Simulation summary

YTaS6 (Pm, #6) | PBE+D3(BJ) | formation enthalpy: -1.14 eV per atom
RbRu2Ge2 (Fddd, #70) | DFT-PBE (remark: doubtful) | DOS within ~0.2 eV of E_F: 0.501 states/eV per atom
NaLiCu2TiSe4 (P-42m) | DFT-PBEsol | volume per atom: 22.9 Å^3/atom
Ni2TlS2, (101)-oriented slab, t ≈ 7 Å, outermost S atoms replaced with Se | DFT-PBEsol | DOS within ~0.2 eV of E_F: 0.990 states/eV per atom
In2Sc3GaN6 (Cm) | DFT (LDA) (remark: doubtful: it includes the strain energy of another functional's geometry) | formation enthalpy: -1.18 eV per atom
zinc-blende InSb (F-43m, #216), Se dopant on a Sb site (Se_Sb), substitution level 1/16 | DFT-PBEsol (remark: doubtful) | ΔE_sub: -0.51 eV
PtIrPd2Ge2Si2 (Pm) | PW91 | DOS within ~0.4 eV of E_F: 0.267 states/eV per atom | mixing energy relative to PtPd3Ge2Si2 and PtIr3Ge2Si2 in the Pm structure: -9.034 meV/atom
Co2Ni2Si7Ge (Fmm2, #42), neutral vacant Si site (Va_Si) (site 3 of 5), supercell size: 24 atoms | DFT-PBEsol | DOS within ~0.4 eV of E_F: 0.339 states/eV per atom
ordered AlP0.5As0.5 (P-4m2, #115), neutral vacant P site (Va_P) (site 1 of 2), supercell size: 24 atoms | HSE06+D3(BJ) | computed widest gap in the density of states around E_F: 1.150 eV | computed electronic gap between occupied and empty levels: 0.000 eV
PbZnO2 (P4mm, #99), 2D sheet, 3 monolayers | hybrid DFT (HSE06) (remark: doubtful) | ionization energy: 4.94 eV
LaPt2Si (R-3m, #166), neutral vacant La site (Va_La), supercell size: 32 atoms | DFT-PBEsol | DOS within ~0.4 eV of E_F: 0.493 states/eV per atom
ReO3-type AlF3 | DFT (r2SCAN) | volume per atom: 11.6 Å^3/atom [lab value: AlF3 (R-3c): volume = 10.90 Å³/atom (diffraction)]
ScInO3 (R-3), (0001) surface, 14.4 Å film | DFT-PBEsol | average distance from each atom to its closest neighbor: 2.057 angstrom | slab thickness between the outermost nuclei: 12.18 angstrom | shortest interatomic distance: 1.979 angstrom
Fe3W (Fm-3m, #225) | MACE-MPA-0 (machine-learned potential) | G_H: 77.05 GPa | isotropic Young's modulus in the Voigt–Reuss–Hill (VRH) scheme: 206.2 GPa | maximum zone-centre vibrational frequency of the computational cell: 233.6 cm-1 | enthalpy of mixing ΔH_mix with respect to pure Im-3m tungsten and Im-3m iron: 70.47 meV/atom | ν_VRH: 0.338 | polycrystalline longitudinal elastic wave velocity v_l: 5.182 km s⁻¹
zinc-blende GaN (F-43m), neutral N interstitial, 32-atom cell, N-rich | DFT-PBE | E_form: 4.81 eV
Sb3GaSe4Te2, neutral Sb vacancy (site 2 of 3) in a sheet, 20-atom cell | r2SCAN+D3(BJ) (remark: doubtful) | work function φ: 5.52 eV